HSE06@PBE gives tetragonal WO3 (space group P-42_1m, #113) (+0.5% uniaxial deformation along [110]) a computed Eg^dir of 2.943 eV. Experiment gives unstrained WO3 (P21/c) a smallest direct gap of 3.5 eV (direct optical gap, photoelectrochemical).
HSE06@PBE predicts that high-temperature clinoenstatite (MgSiO3) ((010) plane strained biaxially by -0.5%) has a computed Eg^dir of 6.578 eV. In experiments on unstrained MgSiO3 (enstatite, Pbca), the band gap is 8.8 eV (300 K, normal-incidence specular reflectance).
PBE0@PBE predicts that a sheet of MoSe2 (+2% biaxial strain in its plane) has a computed Eg^dir of 2.645 eV.
PBE+D3(BJ) predicts that orthorhombic MgZn6O7 (space group Imm2, #44) ((001) plane strained biaxially by +2%) has a computed Eg^dir of 1.055 eV.
PBE0@PBE predicts that trigonal ZnSiN2 (space group P3m1, #156) (shear strain of +2.25% between the [11-20] and [1-100] directions) has a computed Eg^dir of 2.663 eV.
GW (G0W0@PBE) predicts that SrO2 (space group I4/mmm) (on the lattice of BaO2) has a computed Eg^dir of 4.853 eV.
DFT (LDA) predicts that Li3Zn2SbO6 (space group C2/m) has a computed Eg^dir of 2.902 eV.
PW91 gives MgZnO2 (space group P3m1) a computed Eg^dir of 1.706 eV. Measurements on MgZnO2 (alloy, P63mc) find a band gap of 4.5 eV (film).
GW (G0W0@PBE) gives orthorhombic Ga3PSb2 (space group Imm2, #44) a computed Eg^dir of 0.804 eV.
HSE06@PBE predicts that tetragonal HfO2 has a computed Eg^dir of 6.571 eV. Experiment gives HfO2 (monoclinic, P21/c) a smallest direct gap of 5.61 eV (powder, 300 K, diffuse reflectance).
DFT-HSE06 predicts that hexagonal Si4C3Ge (space group P6_3mc, #186) (-1.5% uniaxial deformation along [0001]) has a computed Eg^dir of 0.536 eV.
HSE06@PBE gives tetragonal BaPbSn2O6 (space group P4/mmm, #123) (+1% uniaxial deformation along [100]) a computed Eg^dir of 3.533 eV.
DFT (LDA) predicts that GaN (space group P-6m2) (remark: doubtful: it relaxed to a cell whose proportions differ from the given one's by over 8%) has a computed Eg^dir of 1.103 eV. In experiments on GaN (P63mc), the band gap is 3.39 eV (300 K).
GW (G0W0@PBE) gives trigonal ordered InSe0.5S0.5 (space group P-3m1, #164) a computed Eg^dir of 1.164 eV.
DFT-r2SCAN gives monoclinic ordered Cd0.5Zn0.5O (space group Cm, #8) (12 GPa) a computed Eg^dir of 0.512 eV.
PW91 gives orthorhombic SnSi2O6 (space group C222, #21) (at the lattice parameters of TiSi2O6) a computed Eg^dir of 3.335 eV.
PBE+D3(BJ) gives trigonal WMoSe3Te (space group P3m1, #156) (-0.8% uniaxial deformation along [0001]) a computed Eg^dir of 1.310 eV.
HSE06@PBE predicts that tetragonal CsTlSn2Cl6 (space group P4/mmm, #123) has a computed Eg^dir of 1.053 eV.
GW (G0W0@PBE) gives cubic ordered Sc0.25Al0.75N (space group Pm-3m, #221) (4 GPa) a computed Eg^dir of 3.554 eV.
DFT-PBEsol predicts that tetragonal ordered Hf0.25Zr0.75O2 (space group P-4m2, #115) (+1.2% uniaxial deformation along [001]) has a computed Eg^dir of 4.094 eV.
HSE06@PBE gives orthorhombic Sn2SiGeO8 (space group Pmmm, #47) a computed Eg^dir of 2.902 eV.
HSE06@PBE gives SnGeBi4Se8 (space group C2/m) (remark: doubtful: the step to a band edge, which was taken from another method's bands, may not hold here) a computed Eg^dir of 0.531 eV.
DFT-PBE predicts that rhombohedral YInO3 (space group R3c, #161) has a computed Eg^dir of 2.842 eV.
GFN1-xTB (tight binding) gives W2Mo2SSe7 (space group Pm) (+1.5% biaxial strain in the (001) plane) (remark: doubtful: it relaxed to a cell whose proportions differ from the given one's by over 8%) a computed Eg^dir of 1.266 eV.
HSE06@PBE predicts that GeSi5N8 (space group R-3m) (at 3 GPa) has a computed Eg^dir of 3.761 eV.
HSE06@PBE predicts that orthorhombic YNbO4 (space group Cmmm, #65) (3 GPa) has a computed Eg^dir of 4.482 eV. Measurements on YNbO4 (C2/c) at ambient pressure find a band gap of 4.1 eV (powder, absorption edge and luminescence excitation).
DFT (LDA) gives cubic Ba2SnTiO6 (space group Fm-3m, #225) a computed Eg^dir of 2.925 eV.
DFT-PBE gives tetragonal ordered Sc0.6In0.4N (space group I4/mmm, #139) a computed Eg^dir of 0.616 eV.
DFT-r2SCAN gives hexagonal LiO a computed Eg^dir of 2.826 eV. In experiments on it, the optical gap is 3.0 eV (powder, 295 K, UV/Vis diffuse reflectance).
HSE06@PBE gives w-BN (space group P6_3mc, #186) (-3% biaxial strain in (10-10), no Poisson relaxation) a computed Eg^dir of 9.697 eV. Measurements on BN (hexagonal (layered), P63/mmc) find a smallest direct gap of 6.42 eV (film, 300 K, photocurrent excitation spectroscopy).
PBE0@PBE predicts that monoclinic Zn5HgSTe5 (space group Cm, #8) (at the lattice parameters of Cd5HgSTe5) has a computed Eg^dir of 1.523 eV.
DFT-PBE gives ZnV2O6 (space group C2) (+2.25% biaxial strain in the (001) plane, other dimensions held) a computed Eg^dir of 2.563 eV. Experiment gives unstrained ZnV2O6 (C2/m) a smallest direct gap of 2.6 eV (powder, diffuse reflectance).